Within PBEsol, NbTiSi4 (#22) ((001) plane strained biaxially by -0.75%) is found to have an atomic volume of 13.9 A^3/atom.
Within PBE, Sn2ZnCdO6 (#146) ((0001) plane strained biaxially by +0.5%) is found to have an atomic volume of 12.8 A^3/atom.
Within PBE, InSc4N5 (#87) ((100) plane strained biaxially by -1.6%) is found to have an atomic volume of 11.6 A^3/atom.
HfLi2O3 (#12) was studied in PBE, where its atomic volume equals 10.9 A^3/atom.
CuAgMg (#74) was studied in LDA, where its atomic volume equals 15.7 A^3/atom.
Within SevenNet-l3i5 (machine-learned potential), In4Ag (#139) is found to have an atomic volume of 25.3 A^3/atom.
Mg2SiO4 (Fd-3m) (-3% biaxial strain in the (001) plane) was studied in PBEsol, where its atomic volume equals 9.1 A^3/atom. Measurements on unstrained Mg2SiO4 (Fd-3m) find a volume of 9.36 Å³/atom (diffraction).
Au was studied in vdW-DF2, where its atomic volume equals 20.7 A^3/atom. As measured, it has a volume of 16.96 Å³/atom (diffraction).
NbMo2CrN4 (P-3m1) was studied in PBE, where its atomic volume equals 9.9 A^3/atom.
Within PET-OMat-S+D3(BJ) (machine-learned potential), WSeTe (#186) ((0001) plane strained biaxially by -0.75%) is found to have an atomic volume of 21.8 A^3/atom.
Ga4InPSb4 (#160) ((10-10) plane strained biaxially by +1%) was studied in PET-OMat-S (machine-learned potential), where its atomic volume equals 29.8 A^3/atom.
Within TPSS, BaPbPI (Pmm2) is found to have an atomic volume of 49.1 A^3/atom.
Within MACE-MPA-0 (machine-learned potential), NbW2Mo2 (Fmm2) is found to have an atomic volume of 16.3 A^3/atom.
CrZrHfN3 (#44) (pressurized to 4 GPa) was studied in PBEsol (remark: doubtful), where its atomic volume equals 10.5 A^3/atom.
SnMg2GeO4 (#8) (uniaxial strain ∥ [100]: -3%) was studied in rev-vdW-DF2, where its atomic volume equals 12.8 A^3/atom.
B2 MgAu (Pm-3m) was studied in SCAN, where its atomic volume equals 17.1 A^3/atom. As measured, it has a volume of 17.31 Å³/atom (diffraction).
Within r2SCAN, anatase TiO2 ((001) plane strained biaxially by -1.5%) is found to have an atomic volume of 11.3 A^3/atom. In the lab, unstrained TiO2 (I41/amd) shows a volume of 12.01 Å³/atom (diffraction).
Within PET-OMat-S (machine-learned potential), TiWO5 (Pmm2) is found to have an atomic volume of 13.6 A^3/atom.
Within MACE-MPA-0 (machine-learned potential), Ni2Hf3Si3 (#63) is found to have an atomic volume of 15.3 A^3/atom. In experiments on it, the volume is 15.35 Å³/atom (diffraction).
Pb2TlIr2 (#164) (uniaxial strain ∥ [0001]: +2.4%) was studied in PBEsol, where its atomic volume equals 21.4 A^3/atom.
SiO2 (#33) (uniaxial strain ∥ [001]: +1.2%) was studied in PBEsol, where its atomic volume equals 15.1 A^3/atom. In the lab, unstrained SiO2 (P3221) shows a volume of 12.55 Å³/atom (diffraction).
InCu2Ag (#156) was studied in PW91, where its atomic volume equals 16.1 A^3/atom.
Ta2ZrC3 (#71) was studied in MACE-MPA-0 (machine-learned potential), where its atomic volume equals 11.7 A^3/atom.
Within rigid-ion Morse (force field), Ba2TiSnO6 (P4/mmm) (+1% biaxial strain in the (001) plane) is found to have an atomic volume of 13.6 A^3/atom.
Within rev-vdW-DF2, BP (P-6m2) is found to have an atomic volume of 16.1 A^3/atom. Experimentally, BP (F-43m) has a volume of 11.68 Å³/atom (diffraction).
Within PBEsol, Chevrel-phase LiMo6Se8 (R-3) (+1% uniaxial strain along [1-100]) is found to have an atomic volume of 19.7 A^3/atom.
Within PBE, InAsF4 (#65) is found to have an atomic volume of 19.5 A^3/atom.
Within PET-OMAD-S (machine-learned potential), Hg5S3Se2 (#119) is found to have an atomic volume of 26.7 A^3/atom.
Ga2PSb (P-4m2) was studied in PBE, where its atomic volume equals 25.2 A^3/atom.
FeAl (Pm-3m) (-2% biaxial strain in the (001) plane) was studied in MEAM (force field), where its atomic volume equals 12.4 A^3/atom. Experimentally, unstrained FeAl (Pm-3m) has a volume of 12.32 Å³/atom (diffraction).
Within PBE+D3(BJ), WSSe (#187) is found to have an atomic volume of 18.6 A^3/atom.
Within LDA, TiSnO2Se (#25) is found to have an atomic volume of 16.3 A^3/atom.